Calculated properties

Crystal; Space group; Case; expt.; Method; Remark; Result
ThSiO4; P21/c; (100) surface; -; r²SCAN; -; surface energy 0.9 J/m2
trigonal K2TeO3; P-3, #147; -; -; r²SCAN+rVV10; -; "density-of-states mass of the electrons 1.91 mₑ; density-of-states mass of the holes 2.93 mₑ; electrons' least distance to the next band, among the states near their edge 0.76 eV; electron mass in the lightest direction 1.09 mₑ; electron mass in the heaviest direction 1.71 mₑ; distance from the electrons' edge to the other spin's 0.00 eV"
NbP; P63/mmc; -; -; r²SCAN; -; "shear modulus 69 GPa; Young's modulus 184 GPa"
LiPr2SbO6; P21/c; (011) surface; -; r²SCAN; -; surface energy 1.1 J/m2
orthorhombic AgHgTeI; P2_12_12_1, #19; -; -; r²SCAN+rVV10; -; bulk modulus 22 GPa
tetragonal Hf2Ta2PdSe; P4/nmm, #129; (001) surface plane; -; rev-vdW-DF2; -; work function 4.1 eV
CsNaLi6Si8O20; Pm; -; -; r²SCAN+rVV10; -; formation energy -2.8 eV/atom
monoclinic Ca2DyTaO6; Pc, #7; (010) surface plane, against: GaAs; -; HSE06, as a correction to r²SCAN; 4f levels left out; "ionisation energy by HSE06 7.18 eV; electron affinity by HSE06 1.06 eV"
rhombohedral MgSnF6; R-3, #148; -; -; r²SCAN; -; "density 3.98 g/cm³; energy above competing phases -94 meV/atom; cohesive energy 4.45 eV/atom"
orthorhombic KIn(CO3)(OH)2; Cmcm, #63; -; -; r²SCAN+rVV10; -; theoretical band gap 4.0 eV
trigonal KW7N12; P-31m, #162; -; -; BEEF-vdW; -; net magnetic moment 0.0 μB/atom
rock-salt YN; Fm-3m, #225; -; volume 14.65 Å³/atom (diffraction); r²SCAN; -; volume 15 Å³/atom
orthorhombic Tc3Co; Pmmn, #59; -; -; r²SCAN; -; formation energy 0.1 eV/atom
orthorhombic InAlAs2; Pna2_1, #33; -; -; r²SCAN; -; formation energy -0.5 eV/atom
monoclinic TiSi2O6; C2, #5; (001) surface plane; -; r²SCAN; -; ionization energy 8.5 eV
tetragonal Mg2ZnF6; P4_2/mnm, #136; -; -; HSE; -; theoretical band gap 8.0 eV